At the DFT (r2SCAN) level, WSiC2 (space group P3m1) shows a min. optical phonon freq. at Γ (imag. as negative) of 159.2 1/cm.

According to WC, a sheet of Hf2Te2P has a work function of 4.92 eV.

According to SevenNet-0 (machine-learned potential), silver bismuth antimonide (Ag2BiSb) (space group P-6m2, no. 187) has a formation energy from the elements of 0.11 eV atom⁻¹.

At the DFT (PBE) level, HfZrAs3Se (space group P4mm) (+3% biaxial strain in the (110) plane, other dimensions held) shows an average DOS within approximately ±0.2 eV of the Fermi level of 0.198 states/eV per atom, an E(ε) − E(0) of 28.02 meV/atom and a half-trace of the in-plane stress tensor (compression negative) of 6.975 GPa.

At the DFT (PBEsol) level, 2H-SiC shows a volume of 10.3 A^3/atom. Measurements on it find a volume of 10.34 Å³/atom (diffraction).

At the DFT (LDA) level, VSTe (space group P-3m1, no. 164) (using the MoSTe cell parameters) shows a net spin moment of 0.08 Bohr magnetons per atom.

At the TPSS level, lanthanum iron aluminum oxide (La2FeAlO6) (space group P4/mmm, no. 123) (remark: doubtful) shows a net spin moment of 0.24 Bohr magnetons per atom.

At the DFT (PBEsol) level, aluminum nitride (AlN) (space group P63/mmc, no. 194) (under uniaxial strain of +0.75% in the [11-20] direction) shows a min. optical phonon freq. at Γ (imag. as negative) of 184.0 1/cm.